DFT results

AgCuTi2 [#99] by PBEsol -> volume per atom 15.1 Å³ per atom
AuCu2Ti [#216] by r2SCAN -> computed E_gap 0.00 eV
B2 W0.5Mo0.5, +1.5% biaxial strain in the (001) plane, other dimensions held by PBE -> DOS near EF (about ±0.2 eV) 0.534 states/eV per atom, elastic strain energy 12.99 meV atom⁻¹, half-trace of the in-plane stress tensor (compression negative) 9.370 GPa
InAl5N6 [P3m1] by CHGNet 0.3.0+D3(BJ) (machine-learned potential) -> volume per atom 11.2 Å³ per atom
alpha-cadmium(II) sulfate by HSE06@PBE -> computed smallest direct gap 5.479 eV
Zr6MnTe2 [P-62m] by MACE-MPA-0 (machine-learned potential) -> formation enthalpy -0.52 eV atom⁻¹
CsCl-type thallous iodide [#221] by r²SCAN+SOC (remark: doubtful: it includes the strain energy of another functional's geometry) -> total-energy difference E − E_Cmcm 20.63 meV atom⁻¹
BaCuGaP2 [#119], +1% uniaxial strain along [100] by PBEsol (remark: doubtful) -> DOS near EF (about ±0.2 eV) 0.118 states/eV per atom, axial stress under uniaxial loading (tensile positive) 1.146 GPa
ordered AlSe0.5S0.5 [#31] by PBE -> lowest ω_opt(Γ) (< 0 if imaginary) 62.74 cm⁻¹
MgZnSSe [R3m], on the lattice of MgCdSSe by HSE06 -> computed E_gap 1.46 eV
SiO2 [P213] by PBE -> computed E_gap 5.63 eV; vs experimental value: SiO2 (phase not stated): band gap 9.0 eV (300 K)
MgS2SeZn2 [#156] by SCAN -> computed smallest direct gap 2.346 eV
hcp rhenium [#194] by PBEsol (remark: doubtful) -> mean carrier speed at the Fermi energy 5.143 10⁵ m/s
MoN2Ti [#166] by PBE (remark: doubtful: it includes the strain energy of another functional's geometry) -> formation enthalpy -0.91 eV atom⁻¹
ordered Mg0.25Cd0.25Zn0.5S [#156], +0.75% uniaxial strain along [11-20] by PBE+D3(BJ) -> volume per atom 22.0 Å³ per atom
CCrNb [#156] by PBE -> formation enthalpy -0.26 eV atom⁻¹
lithium yttrium fluoride (LiYF4) [#166] by r2SCAN -> computed smallest direct gap 7.587 eV; vs experimental value: LiYF4 (I41/a): band gap 10.5 eV
HgO [R3m] by MACE-MPA-0 (machine-learned potential) -> volume per atom 18.7 Å³ per atom; vs experimental value: HgO (Imm2): volume 16.13 Å³/atom (diffraction)
4H-metallic silver by WC -> elastic stiffness coefficient c13 78.70 GPa, elastic stiffness coefficient c33 193.2 GPa, elastic stiffness coefficient c44 29.92 GPa, Poisson's ratio (Voigt–Reuss–Hill average) 0.375, vL (polycrystal) 3.837 km/s, polycrystalline shear wave velocity 1.715 km/s; vs experimental value: Ag (Fm-3m): longitudinal speed of sound 3.65 km/s (polycrystal, 295 K), transverse speed of sound 1.59 km/s (293 K, isotropic solid); Ag (fcc, Fm-3m): Poisson's ratio 0.367
B3GaN2Sb2 [#25] by rVV10 -> ρ 4.844 g/cc, average nearest-neighbor distance ⟨dNN⟩ 1.708 Å, cell parameter a 3.428 Å, lattice parameter b 6.322 Å, lattice constant c 5.911 Å, average first-shell bond length around the Sb site 2.205 Å
CoCu2Pt [#65] by PBE -> formation enthalpy 0.06 eV atom⁻¹
ordered Sn0.2Si0.8C [#44], -1% biaxial strain in the (001) plane by MACE-MPA-0 (machine-learned potential) -> volume per atom 11.4 Å³ per atom
FeNbTe4 [#6] by MS2 -> computed E_gap 0.00 eV
tungsten monophosphide (WP) [#187] by PBEsol -> DOS near EF (about ±0.2 eV) 0.372 states/eV per atom, mean carrier speed at the Fermi energy 6.964 10⁵ m/s, Voigt–Reuss–Hill shear modulus 150.0 GPa, Hill-averaged Young's modulus 377.0 GPa, elastic stiffness coefficient c11 392.5 GPa, elastic stiffness coefficient c12 147.7 GPa